First-principles data

When MgCd₂ZnS₄ (I4̄, No. 82) is calculated with HSE06@PBE, the calculated VBM–CBM gap is 2.87 eV.

When the (110) surface of TiPdZn2 (P4/mmm) (8.5 Å film) is calculated with PBE, the calculated VBM–CBM gap is 0.00 eV.

We ran HSE06 on CaBe2As2 (P-3m1) and found that its calculated VBM–CBM gap is 1.24 eV.

When the (110) surface of zinc blende AlP (thickness t = 9.7 Å) is calculated with PBE+D3(BJ), the calculated VBM–CBM gap is 0.99 eV. In the lab, bulk AlP (F-43m) shows a band gap of 2.45 eV (300 K).

We ran PBEsol on LiPd2Cu (Fm-3m) and found that its calculated VBM–CBM gap is 0.00 eV.

We ran AM05 on tetragonal perovskite SrZrO₃ and found that its calculated VBM–CBM gap is 3.58 eV.

When Nb₅SbO₆ (I4/mmm, No. 139) is calculated with PBE, the calculated VBM–CBM gap is 0.00 eV.

When a freestanding sheet of AgInCl₄ (C2/m, No. 12) (N = 2 layers) is calculated with revTPSS, the calculated VBM–CBM gap is 2.09 eV.

We ran r2SCAN on the (10-10) surface of Nb2AlC MAX phase (P63/mmc) (10.7 Å film) and found that its calculated VBM–CBM gap is 0.00 eV. As measured, bulk Nb2AlC (MAX phase, P63/mmc) has a band gap of 0 eV (a metal, no gap).

When a sheet of GeSe is calculated with LDA, the calculated VBM–CBM gap is 0.85 eV.

We ran PBEsol on the (110) surface of Co₂PtAl (Pmmm, No. 47) (thickness t = 8.5 Å) and found that its calculated VBM–CBM gap is 0.00 eV.

When the (101) surface of TlInSe2 (I4/mcm) (5.1 Å film) is calculated with HSE06, the calculated VBM–CBM gap is 2.45 eV. When bulk TlInSe2 (I4/mcm) is measured, the band gap is 1.21 eV (single crystal, indirect).

We ran r2SCANh on Cd₆SeS₅ (Cm, No. 8) and found that its calculated VBM–CBM gap is 2.03 eV.

We ran PBE0@PBE on CaMgO4 (P21/c) and found that its calculated VBM–CBM gap is 6.59 eV.

We ran HSE06@PBE on the (001) surface of orthorhombic InS (thickness t = 7.9 Å) and found that its calculated VBM–CBM gap is 1.93 eV. Experiment gives bulk InS (Pnnm) a band gap of 1.9 eV (single crystal, 300 K, optical measurements).

When the (110) surface of PtNi₃Al₄ (P4/mmm, No. 123) (thickness t = 8.2 Å) is calculated with r2SCAN+rVV10, the calculated VBM–CBM gap is 0.00 eV.

When SrCaGe (Pnma, No. 62) is calculated with PBE+D3(BJ), the calculated VBM–CBM gap is 0.45 eV.

When a freestanding sheet of VSnSe₄ (P2/m, No. 10) (N = 2 layers) is calculated with PBE+D3(BJ), the calculated VBM–CBM gap is 0.00 eV.

We ran WC on ZnCd₃Te₄ (P4̄3m, No. 215) and found that its calculated VBM–CBM gap is 0.85 eV.

When Sr₂Si (Pnma, No. 62) is calculated with HSE06@PBE, the calculated VBM–CBM gap is 0.81 eV.

We ran HSE06@PBE on a freestanding sheet of MoSeTe (P6₃mc, No. 186) (N = 2 layers) and found that its calculated VBM–CBM gap is 1.18 eV.

When InTe (P6₃/mmc, No. 194) is calculated with HSE06, the calculated VBM–CBM gap is 1.03 eV. In experiments on InTe (P63/mmc), the band gap is 1.8 eV (film, 2 layers, scanning tunnelling spectroscopy).

We ran HSE06 on the (010) surface of In₂Al₂N₃P (Cm, No. 8) (thickness t = 7.0 Å) and found that its calculated VBM–CBM gap is 2.07 eV.

When Al₄AsP₃O₁₆ (I4̄, No. 82) is calculated with HSE06@PBE, the calculated VBM–CBM gap is 6.76 eV.

We ran GFN1-xTB (tight binding) on GeSi₃ (R3m, No. 160) and found that its calculated VBM–CBM gap is 0.42 eV.

We ran LDA on NiCu₅ (C2/m, No. 12) and found that its calculated VBM–CBM gap is 0.00 eV.

We ran PBE on the (101̄0) surface of Pb₄S₃Se (R3̄m, No. 166) (thickness t = 6.1 Å) and found that its calculated VBM–CBM gap is 0.43 eV.

We ran PBE on the (110) surface of CdTe (thickness t = 13.9 Å) and found that its calculated VBM–CBM gap is 1.33 eV. Measurements on bulk CdTe (F-43m) find a band gap of 1.56 eV (bulk).

When a (110) film of InSb (about 9 Å thick, with As for the outermost Sb) is calculated with PBEsol, the calculated VBM–CBM gap is 0.67 eV.

When beta-SbO₂ (C2/c, No. 15) is calculated with PBEsol, the calculated VBM–CBM gap is 2.26 eV. Experiment gives SbO2 (Pna21) a band gap of 3.26 eV (powder, UV-vis absorption at room temperature).

We ran r2SCAN+D3(BJ)-ATM on GaAlInP₃ (P3m1, No. 156) and found that its calculated VBM–CBM gap is 1.56 eV.

When β-quartz SiO₂ is calculated with HSE06, the calculated VBM–CBM gap is 7.36 eV. As measured, SiO2 (amorphous, fused silica) has a band gap of 9.0 eV (298 K).